Simulation summary

| compound | space group | case | experiment | functional | remark | result |
|---|---|---|---|---|---|---|
| Zn2SnTe4 | I-42m | - | - | PET-OMAD-S (machine-learned potential) | - | formation energy from the elements -0.3 eV per atom |
| Ag2HgSiS3Te | Cm | +1% biaxial strain in the (010) plane | - | PET-OMAD-S (machine-learned potential) | - | mean atomic volume 24 Å3/atom |
| SrCl2 (strontium dichloride) | P-3m1 | - | - | HSE06+D3 | doubtful: two programs disagree under rev-vdW-DF2 | c lattice constant 5.794 Å |
| Ru2TiNiAl4 | P4mm | - | - | HSEsol | - | computed bandgap energy 0.0 eV |
| NaLi2IrH6 | P-3m1 | - | - | GGA-PBEsol | without LO-TO splitting | ω_max(Γ) 2064 cm^-1 |
| PbSi7C2 | Cm | - | - | LAK | - | D(E) averaged from about 0.2 eV below to about 0.2 eV above EF 0.022 states/eV per atom |
| In3GaAs3Bi | P4/mmm | - | - | BEEF-vdW | - | D(E) averaged from about 0.2 eV below to about 0.2 eV above EF 0.581 states/eV per atom |
| MgNb3Ir2NiIn2 | Amm2 | - | - | mBEEF | - | D(E) averaged from about 0.2 eV below to about 0.2 eV above EF 0.478 states/eV per atom |
| Pb3SnS4 | C2/m | C2/m order with 46% unlike pairs | - | AM05 | doubtful: it includes the strain energy of another functional's geometry | energy per atom referenced to the C2/m-ordered phase with 42% unlike pairs 0.462 meV/atom |
| Mg2Zn2Se3Te | P3m1 | - | - | GGA-PBEsol | doubtful | low-frequency dielectric constant 9 |
| β-tin(II) selenide | - | +3% biaxial strain in the (001) plane | - | r²SCAN+rVV10 | doubtful: the gap is so narrow that the bands may be inverted | me* 0.21 mₑ |
| HfZrGeO6 | P3m1 | - | - | HSEsol | - | computed minimum vertical band gap 3.695 eV |
| Ba2Sc2O5 | P4/mmm | at 3 GPa | - | r²SCAN | - | me* 0.72 mₑ |
| Fe2Pt3Al | Cmmm | spins alternating (100) planes | - | MS0 | - | total magnetic moment per atom 0.0 μ_B/atom |
| PbCd2SSe2 | Cm | on the lattice of HgCd2SSe2 | - | optB86b-vdW | - | harmonic average of the effective mass of holes over crystal directions 0.873 mₑ |
| CrNi6Sn | P4/mmm | - | - | PET-OMat-S (machine-learned potential) | - | mean atomic volume 12 Å3/atom |
| Pt2In | P63/mmc | -2% biaxial strain in the (0001) plane | - | MS0 | - | mean atomic volume 16 Å3/atom |
| Ca2Zn4AlGa3 | C222 | - | - | GGA-PBEsol | without LO-TO splitting | ω_max(Γ) 268 cm^-1 |
| Sr2UPbO6 | Fm-3m | - | - | GGA-PBEsol | - | computed minimum vertical band gap 0.948 eV |
| CuNb2Sb3 | P-4m2 | - | - | DFT-LDA | - | D(E) averaged from about 0.2 eV below to about 0.2 eV above EF 0.599 states/eV per atom |
| SrZrSO6 | P312 | - | - | GGA-PBEsol | - | me* 0.60 mₑ |
| Cd4HgSTe4 | Cm | - | - | PET-OMAD-S (machine-learned potential) | - | mean atomic volume 32 Å3/atom |
| SrCaNI | R3m | - | - | HSE | - | computed minimum vertical band gap 3.200 eV; polycrystalline shear modulus in the Voigt-Reuss-Hill approximation 29.70 GPa; isotropic Young's modulus in the Voigt–Reuss–Hill (VRH) scheme 74.18 GPa; total-energy difference E − E_R-3m -0.25 meV/atom; Poisson's ratio from the Hill-averaged bulk and shear moduli 0.249; longitudinal sound velocity vl (polycrystalline) 4.451 km/s |
| CoIrAl | F-43m | - | - | PET-OMat-S (machine-learned potential) | - | longitudinal sound velocity vl (polycrystalline) 4.438 km/s; transverse sound velocity vt of the polycrystalline aggregate 1.729 km/s; Debye temperature from elastic constants 231.6 K |
| BaSrNiSbO6 | F-43m | +2% biaxial strain in the (001) plane, other dimensions held | - | r²SCAN | - | avg. NN distance rNN 2.163 Å; shortest Sr nearest-neighbour distance 2.832 Å; longest Sr bond length in the first coordination shell 2.860 Å |
| Ru3NiAl4 | Cmmm | - | - | DFT-LDA | - | D(E) averaged from about 0.2 eV below to about 0.2 eV above EF 0.529 states/eV per atom |
| C6H8N2 | P21/c | at 4.5 GPa | C6H8N2 (P21/c) at ambient pressure: volume = 9.21 Å³/atom (296 K, diffraction) | rVV10 | - | mean atomic volume 7 Å3/atom |
| NaBaZnSb | F-43m | on the lattice of NaBaHgSb | - | DD-RSH-CAM | - | computed minimum vertical band gap 1.040 eV |
| Ni8Si | I4/mmm | - | - | MACE-MPA-0 (machine-learned potential) | - | bulk modulus B 208 GPa |
| CoNi7 | Fm-3m | - | - | MEAM (force field) | - | mean atomic volume 11 Å3/atom |
| C6H16ClIN2Zn | C2/c | at 2 GPa | - | HSEsol | - | computed bandgap energy 5.9 eV |
| SrPbHf2O6 | Imm2 | - | - | HSE | - | computed minimum vertical band gap 4.921 eV; optical transition energy (median) 8.934 eV |